crystal; space group; case; method; bulk elastic modulus [GPa]; expt.
trigonal Co2NiPt3; P-3m1, #164; -; EAM (force field); 225; -
rhombohedral HgZnSe2; R3m, #160; -; GGA-PBE; 49; -
monoclinic IrNi3GeSi3; Pm, #6; -; PET-OMat-S (machine-learned potential); 167; -
rhombohedral tin(II) telluride; R-3m, #166; same cell size and shape as GeTe; GGA-PBEsol; 92; unstrained SnTe (cubic, Fm-3m): bulk modulus 43.5 GPa (300 K)
cubic diamond (carbon); -; -; PET-OMat-S (machine-learned potential); 424; bulk modulus 442 GPa (diamond)
rocksalt tantalum carbide; Fm-3m, #225; -; PET-OMat-S (machine-learned potential); 323; bulk modulus 330 GPa
ZrSiO4; F-43m; -; LDA; 111; "ZrSiO4 (zircon, I41/amd): bulk modulus 227 GPa (single crystal, 298 K, assumed K' of 6.5; data considered anomalous, high-pressure X-ray diffraction)"
rocksalt indium nitride; -; -; PET-MAD-S 1.6 (machine-learned potential); 187; bulk modulus 170 GPa
W3RuN4; P3m1; -; PET-OMat-S (machine-learned potential); 265; -
hexagonal Ba3Sr3Mn2N6; P-6, #174; -; PET-OMat-S (machine-learned potential); 35; -
B1 scandium antimonide; -; -; GGA-PBE; 66; bulk modulus 58 GPa (powder, synchrotron X-ray diffraction under pressure)
cubic barium selenide; Fm-3m, #225; same cell size and shape as BaTe; r²SCAN; 15; unstrained BaSe (rock-salt, Fm-3m): bulk modulus 36 GPa
hexagonal zinc telluride; P63mc, #186; -; GGA-PBEsol; 50; ZnTe (zincblende, F-43m): bulk modulus 51 GPa
orthorhombic Ba2TiPbO6; Amm2, #38; -; MACE-MPA-0+D3(BJ) (machine-learned potential); 96; -
tetragonal PbCdS2; P4/mmm, #123; -; r²SCAN+rVV10; 68; -
monoclinic In6P5As; Cm, #8; -; GFN1-xTB (tight binding); 52; -